Compound	Symmetry	System	Functional	Remark	Ionization energy [eV]	measured
AlHgCaNaS4(010) slab	Pc	-	DFT (PBEsol)	-	5.19	-
ScInSe2	R-3m	(0001) surface	r2SCAN+rVV10	-	4.33	-
SmPN2(001) slab	Pmmn	-	r2SCAN meta-GGA	4f levels left out	5.25	-
PtSiS(010) slab	Pca2_1	-	r2SCAN meta-GGA	-	5.99	-
BONH2	P212121	(110) surface	r2SCAN+rVV10	-	5.31	-
PtIrP4(100) slab	P2_1/c	-	r2SCAN meta-GGA	-	5.47	-
Sc2CdO4(100) slab	Fd-3m	-	r2SCAN meta-GGA	-	5.55	-
Be2GeSiN4(102) slab	I-42m	-	r2SCAN meta-GGA	-	6.31	-
zinc-blende manganese telluride(110) slab	-	-	r2SCAN+rVV10	-	5.81	MnTe (P63mc): ionisation energy = 5 eV (film, UPS work function plus XPS valence-band maximum)
bismuth oxide(210) slab	Pbca	-	DFT (PBEsol)	-	5.03	-
PtPS(100) slab	Pbcn	-	r2SCAN meta-GGA	-	6.06	-
IrAsS(001) slab	Pbca	-	r2SCAN+rVV10	-	5.62	-